When CdZn3O4 (alloy, P63mc) is measured, the band gap is 2.46 eV (film, near-band-edge luminescence). Calculations on CdZn3O4 (R3m) (-0.8% biaxial strain in the (11-20) plane) with HSE06 yield a calculated energy gap of 1.67 eV.
Calculations on BeCd2ZnS4 (R3m, No. 160) with SOGGA yield a calculated energy gap of 1.50 eV.
Calculations on MnFe2Pt3 (P4/mmm, No. 123) with PBEsol+DMFT (remark: not the ground state) yield a calculated energy gap of 0.00 eV.
With HSE06, we obtain for SnSbTe3 (P21/m, No. 11) (at the lattice parameters of GeSbTe3) a calculated energy gap of 0.00 eV.